{"compound": "orthorhombic Ni7O8", "space_group": "Cmmm", "method": "r2SCAN+U", "largest atomic moment [μB]": 1.66, "magnetisation [T]": 0.00, "lead of parallel spins over the best other order [meV per magnetic atom]": -81}
{"compound": "HgNpO4", "space_group": "Cmmm", "method": "r2SCAN+U", "largest atomic moment [μB]": 0.84, "magnetisation [T]": 0.00, "lead of parallel spins over the best other order [meV per magnetic atom]": -3}
{"compound": "monoclinic Cs3NiO3", "space_group": "C2/m", "method": "r2SCAN+U", "largest atomic moment [μB]": 1.84, "magnetisation [T]": 0.00, "lead of parallel spins over the best other order [meV per magnetic atom]": -1}
{"compound": "monoclinic Ti3O5", "space_group": "Cc", "method": "r2SCAN+U", "largest atomic moment [μB]": 0.68, "magnetisation [T]": 0.00, "lead of parallel spins over the best other order [meV per magnetic atom]": -5}
{"compound": "monoclinic CuNi4O5", "space_group": "C2/m", "method": "r2SCAN+U+rVV10", "largest atomic moment [μB]": 1.65, "magnetisation [T]": 0.00, "lead of parallel spins over the best other order [meV per magnetic atom]": -100}
{"compound": "MnV4S8", "space_group": "F-43m", "method": "r2SCAN", "largest atomic moment [μB]": 3.99, "magnetisation [T]": 0.54, "lead of parallel spins over the best other order [meV per magnetic atom]": 21}
{"compound": "monoclinic BiNiO3", "space_group": "P21/c", "method": "r2SCAN", "largest atomic moment [μB]": 1.61, "magnetisation [T]": 0.00, "lead of parallel spins over the best other order [meV per magnetic atom]": -29, "experiment": "BiNiO3 (P-1): ordered moment = 1.76 μB (for Ni, 5 K, neutron powder diffraction)"}
{"compound": "cubic Ba2BiZnO6", "space_group": "Fm-3m", "method": "r2SCAN", "largest atomic moment [μB]": 0.15, "magnetisation [T]": 0.08, "size of the spin polarisation at Fermi level [%]": 78, "lead of parallel spins over the best other order [meV per magnetic atom]": 15}
{"compound": "monoclinic Mg4Ni6Ge2O12(AsO4)", "space_group": "Cm", "method": "r2SCAN", "largest atomic moment [μB]": 1.57, "magnetisation [T]": 0.12, "lead of parallel spins over the best other order [meV per magnetic atom]": -104}
{"compound": "wolframite-type FeVO4", "space_group": "P2/c", "method": "r2SCAN+U", "largest atomic moment [μB]": 3.91, "magnetisation [T]": 0.00, "lead of parallel spins over the best other order [meV per magnetic atom]": -28, "experiment": "FeVO4 (P-1): ordered moment = 4.51 μB (for Fe, the largest of three sites, along the ellipse's major axis, at 2 K, by neutron diffraction)"}
{"compound": "monoclinic KNaGdScS4", "space_group": "P21/c", "method": "r2SCAN", "largest atomic moment [μB]": 6.96, "magnetisation [T]": 0.00, "lead of parallel spins over the best other order [meV per magnetic atom]": -1}
{"compound": "tetragonal CrTaO4", "space_group": "P-421m", "method": "r2SCAN+U", "largest atomic moment [μB]": 2.45, "magnetisation [T]": 0.00, "lead of parallel spins over the best other order [meV per magnetic atom]": -1}
{"compound": "tetragonal Ca5AsS4", "space_group": "I4/m", "method": "r2SCAN+rVV10", "largest atomic moment [μB]": 0.43, "magnetisation [T]": 0.05, "size of the spin polarisation at Fermi level [%]": 89, "lead of parallel spins over the best other order [meV per magnetic atom]": 9}
{"compound": "tetragonal CuCo3O4", "space_group": "I4/mcm", "method": "r2SCAN+U", "largest atomic moment [μB]": 2.59, "magnetisation [T]": 0.00, "lead of parallel spins over the best other order [meV per magnetic atom]": -56}
{"compound": "orthorhombic BaLu2MnO5", "space_group": "Pnma", "method": "r2SCAN+U", "largest atomic moment [μB]": 3.95, "magnetisation [T]": 0.00, "lead of parallel spins over the best other order [meV per magnetic atom]": -3}
{"compound": "rhombohedral Sc2C", "space_group": "R-3m", "method": "r2SCAN", "remark": "the magnetic order is undecided", "largest atomic moment [μB]": 0.02, "magnetisation [T]": 0.04, "size of the spin polarisation at Fermi level [%]": 37}
{"compound": "rhombohedral Nb3Fe4ZnSb4", "space_group": "R3m", "method": "r2SCAN", "largest atomic moment [μB]": 1.69, "magnetisation [T]": 0.00, "size of the spin polarisation at Fermi level [%]": 0.00, "lead of parallel spins over the best other order [meV per magnetic atom]": -21.4}
{"compound": "tetragonal Fe5Co2Ni", "space_group": "I4/mmm", "method": "r2SCAN", "largest atomic moment [μB]": 3.04, "magnetisation [T]": 2.38, "size of the spin polarisation at Fermi level [%]": 56, "lead of parallel spins over the best other order [meV per magnetic atom]": 192}
{"compound": "BaPb3Fe2Nb2O12", "space_group": "P42nm", "method": "r2SCAN+U", "largest atomic moment [μB]": 3.85, "magnetisation [T]": 0.00, "lead of parallel spins over the best other order [meV per magnetic atom]": -12.7}
{"compound": "monoclinic LaFeGe2O7", "space_group": "P21/c", "method": "r2SCAN+U", "largest atomic moment [μB]": 3.90, "magnetisation [T]": 0.00, "lead of parallel spins over the best other order [meV per magnetic atom]": -5}
{"compound": "tetragonal MoO", "space_group": "P42/mmc", "method": "r2SCAN+U", "largest atomic moment [μB]": 2.01, "magnetisation [T]": 0.00, "lead of parallel spins over the best other order [meV per magnetic atom]": -394.7}
{"compound": "KBa7Fe2Ti3Nb3O24", "space_group": "P3m1", "method": "r2SCAN+U", "remark": "the magnetic order is undecided", "largest atomic moment [μB]": 3.94, "magnetisation [T]": 0.00, "lead of parallel spins over the best other order [meV per magnetic atom]": -3}
{"compound": "tetragonal LiCuFeSnS4", "space_group": "I-4", "method": "r2SCAN", "largest atomic moment [μB]": 3.27, "lead of parallel spins over the best other order [meV per magnetic atom]": -18}
{"compound": "tetragonal CuFe2InSe4", "space_group": "I-42m", "method": "r2SCAN", "largest atomic moment [μB]": 3.27, "magnetisation [T]": 0.00, "lead of parallel spins over the best other order [meV per magnetic atom]": -152}